First-principles data

* LuCo2B2 (space group Fddd, No. 70): r2SCAN+rVV10 theoretical E_gap 0.00 eV
* CdSnPAs (space group I212121, No. 24): HSE06 theoretical E_gap 0.70 eV
* Pb2HfZrO6 (space group R3, No. 146): HSE06 theoretical E_gap 3.94 eV
* rock-salt CaO (space group Fm-3m), +1.6% biaxial strain in the (111) plane: HSE06 theoretical E_gap 5.20 eV; vs expt.: unstrained CaO (Fm-3m): band gap = 7.0 eV
* CuCd2GaSe4 (space group I-42m, No. 121), with the lattice vectors of CuHg2GaSe4: PBEsol+D3(BJ) (remark: doubtful: the gap is so narrow that the bands may be crossed or inverted) theoretical E_gap 0.05 eV
* RbK4CuO2S (space group P4/mmm, No. 123): MGGAC theoretical E_gap 1.65 eV
* RbN3 (space group R-3m), on the lattice of KN3: DD-PBE0 theoretical E_gap 7.50 eV
* AlGeTe3 (space group P-31m, No. 162), with the lattice vectors of AlSiTe3: HSE06 theoretical E_gap 1.47 eV
* Pb2ScNbO6 (space group R-3): TPSSh theoretical E_gap 3.31 eV; vs expt.: Pb2ScNbO6 (alloy, Pm-3m): band gap = 3.2 eV (optical absorption edge)
* BeCa3O4 (space group I-42m, No. 121): HISS theoretical E_gap 6.07 eV
* Cs2KBr3 (space group P-3m1, No. 164): GW (G₀W₀@HSE06) theoretical E_gap 7.11 eV
* KAcPH (space group P4/nmm): HSE06 theoretical E_gap 1.43 eV
* ScSb2Se2S2Br (space group C2/m, No. 12), uniaxially strained by +1% along [010]: DD-r2SCANH theoretical E_gap 1.95 eV
* CsScSeTe (space group R3m, No. 160): PBE0-1/3 theoretical E_gap 2.86 eV
* RuPdO2 (space group R-3m, No. 166): HSE06 theoretical E_gap 0.00 eV
* La2PdSi3 (space group Pmm2, No. 25), (001) in-plane biaxial strain of +3%, no out-of-plane cell relaxation: TASK theoretical E_gap 0.00 eV